With HSE06@PBE, we obtain for GeSi2N4 (space group Cc) (-0.5% isotropic strain within the (010) plane) a theoretical smallest direct gap of 4.774 eV. Calculations on ordered Hf0.25Zr0.75O2 (space group Pmm2) with GGA-PBE yield a theoretical smallest direct gap of 4.286 eV. With GGA-PBE, we obtain for ordered CuGa0.5Al0.5Se2 (space group I-4) (under uniaxial strain of +1.5% in the [100] direction) a theoretical smallest direct gap of 0.521 eV. With LDA (VWN), we obtain for FeOCl-type ZrNI a theoretical smallest direct gap of 1.134 eV. With HSE06 hybrid DFT, we obtain for zinc-blende TiC (space group F-43m) a theoretical smallest direct gap of 1.182 eV. With HSE06 hybrid DFT, we obtain for ordered YSc2.5In0.5N4 (space group C222) a theoretical smallest direct gap of 1.524 eV. Calculations on InGaAlAs3 (space group P3m1) with PBE+D2 yield a theoretical smallest direct gap of 0.275 eV. Calculations on a freestanding sheet of HfSn2S5Se (-1.2% equibiaxial in-plane strain) with GGA-PBE yield a theoretical smallest direct gap of 1.095 eV. Calculations on Ga5AlN6 (space group R3) with PBE0@PBE yield a theoretical smallest direct gap of 3.997 eV. With PBE0@PBE, we obtain for cubic BAs (space group F-43m) (+2.25% shear strain between [001] and [110]) a theoretical smallest direct gap of 4.431 eV. Experiment gives unstrained BAs (zinc blende, F-43m) a smallest direct gap of 4.12 eV (300 K, spectroscopic ellipsometry). With RPBE, we obtain for α-Ga4GeO8 a theoretical smallest direct gap of 2.439 eV. With HSE06@PBE, we obtain for In3Se2S (space group Cm) a theoretical smallest direct gap of 1.060 eV. With GGA-PBEsol, we obtain for a sheet of Bi2Te2Se (-1% biaxial strain in its plane) a theoretical smallest direct gap of 1.221 eV. Calculations on HfSiC2 (space group R3m) with GW (G0W0 from PBE) yield a theoretical smallest direct gap of 1.697 eV. With mBJ, we obtain for SiGeO4 (space group P21/c) (+0.75% biaxial strain in the (001) plane) a theoretical smallest direct gap of 4.775 eV. Calculations on LiNbS3 (space group R3c) with r2SCAN+rVV10 yield a theoretical smallest direct gap of 1.281 eV. With GGA-PBE, we obtain for cubic BaTiO3 (space group Pm-3m) (+1% uniaxial strain along [001]) a theoretical smallest direct gap of 1.879 eV. When unstrained BaTiO3 (Pm-3m) is measured, the band gap is 3.41 eV (thermal gap from high-temperature equilibrium conductivity (above 600 C), conductivity minimum vs PO2). Calculations on K6NI3 (space group Fm-3m) with HSE06 hybrid DFT yield a theoretical smallest direct gap of 0.649 eV. With HSE06@PBE, we obtain for ordered Cd0.75Zn0.25Se (space group P21) a theoretical smallest direct gap of 1.541 eV. With GGA-PBE, we obtain for ordered Zr0.5Ti0.5O2 (space group Cmmm) (-1% isotropic strain within the (001) plane) a theoretical smallest direct gap of 2.213 eV. When unstrained Zr0.5Ti0.5O2 (alloy, Pbcn) is measured, the band gap is 3.65 eV (diffuse reflectance at room temperature). Calculations on Bi5Sb3Se12 (space group Pm) (+1.8% shear strain between [100] and [010]) with PBE+D3(BJ) yield a theoretical smallest direct gap of 0.900 eV. With SCAN, we obtain for rutile HfO2 (space group P42/mnm) a theoretical smallest direct gap of 4.414 eV. Experimentally, HfO2 (monoclinic, P21/c) has a smallest direct gap of 5.61 eV (powder, 300 K, diffuse reflectance). With HSEsol, we obtain for cuprite Cu2O a theoretical smallest direct gap of 2.052 eV. As measured, it has a band gap of 2.17 eV (0 K, direct). With HSE06@PBE, we obtain for ordered SrHf0.5Zr0.5O3 (space group P4/mmm) (at the lattice parameters of Ba2HfZrO6) a theoretical smallest direct gap of 5.268 eV.